Within DFT (r2SCAN), BiMnF6 [R-3] (same cell size and shape as BiRuF6) is found to have a D(E) averaged from about 0.2 eV below to about 0.2 eV above E_F of 0.424 states/eV per atom, a spin polarisation in the vicinity of the Fermi level of 100 % and a maximum spin magnetic moment on a single atom of 3.788 Bohr magnetons.
rock-salt InN [Fm-3m] (-2.4% biaxial strain in the (001) plane) was studied in SevenNet-l3i5 (machine-learned potential) (remark: without LO-TO splitting), where its highest optical phonon frequency at Γ equals 353 cm⁻¹. Experiment gives InN (F-43m) a highest zone-centre phonon of 457 cm⁻¹ (film, Raman scattering).